Calculated properties

trigonal Ga7AlSe8 (space group P3m1, no. 156); r2SCAN+D3(BJ); mean electron mass 0.44 m_e
rhombohedral SrPtSi2 (space group R-3m, no. 166); HISS; volume 20.5 Å³/atom
orthorhombic AgPt3Cu2Al2 (space group Fmmm, no. 69); r2SCAN; mean distance from Ag to its 12 nearest neighbours 2.712 Å
tetragonal SnPbTi2O6 (space group I4mm, no. 107); HSE06+BSE; binding energy of the lowest direct exciton 0.419 eV; energy of the lowest bright exciton 2.882 eV; refractive index at 589 nm with excitons 2.603
orthorhombic MgCuAl (space group Imma, no. 74); r2SCAN; longest distance from Al to its first shell of neighbours 2.601 Å
TaW5Nb2 (space group I4/mmm), on the lattice of TaW5Mo2; PBEsol; density of states within about 0.2 eV of the Fermi level 0.428 states/eV per atom
B2NP (space group Pmn21), at 9 GPa; r2SCAN; lowest optical phonon at the zone centre (negative if imaginary) 232.0 cm⁻¹
monoclinic Ga2SnTe4 (space group C2/m, no. 12); PBEsol; mean distance from the Sn site to its 6 nearest neighbours 3.041 Å
monoclinic In2S3 (space group C2/m, no. 12); PET-OMAD-S (machine-learned potential); shear modulus (Hill average) 30.12 GPa; Young's modulus (Hill average) 73.22 GPa; Poisson's ratio (Hill average) 0.215; longitudinal speed of sound in a polycrystal 4.176 km/s; transverse speed of sound in a polycrystal 2.515 km/s; elastic Debye temperature 292.4 K
trigonal GaAlBP3 (space group P3m1, no. 156), pressurized to 4 GPa; PET-MAD-S 1.6 (machine-learned potential); mean lattice thermal conductivity at 300 K 46.95 W/(m K); lattice thermal conductivity across the c axis at 300 K 52.56 W/(m K); lattice thermal conductivity along the c axis at 300 K 35.72 W/(m K); mean lattice thermal conductivity at 300 K with a single isotope of each element 48.83 W/(m K)
rhombohedral AuAgCl6 (space group R-3, no. 148), -0.5% biaxial strain parallel to (0001); PBEsol; lowest optical phonon at the zone centre (negative if imaginary) 57.21 cm⁻¹
hexagonal SrZn3Ag2 (space group P6/mmm, no. 191), fixed SrAu3Ag2 cell; OFR2; density of states within about 0.2 eV of the Fermi level 0.470 states/eV per atom
Ta2AlC (space group R3m); PET-OMat-S (machine-learned potential); elastic constant C44 127.4 GPa; Poisson's ratio (Hill average) 0.253; longitudinal speed of sound in a polycrystal 5.423 km/s; transverse speed of sound in a polycrystal 3.119 km/s; elastic Debye temperature 422.6 K; vs observed: Ta2AlC (211 MAX phase, P63/mmc): Poisson's ratio 0.2, longitudinal speed of sound 5350 m/s, transverse speed of sound 3250 m/s, or 3.25 km/s, Debye temperature 326 K (calorimetric)
hexagonal InS (space group P-6m2, no. 187); r2SCAN+D3(BJ); volume 26.4 Å³/atom; vs observed: InS (Pnnm): volume 23.29 Å³/atom (diffraction)
zincblende BP, -3.6% biaxial strain parallel to (111); r2SCAN; calculated band gap 1.05 eV; vs observed: unstrained BP (F-43m): band gap 2.0 eV (300 K)
hexagonal NbPtCu (space group P-6m2, no. 187); PET-OMAD-S (machine-learned potential); bulk modulus 208 GPa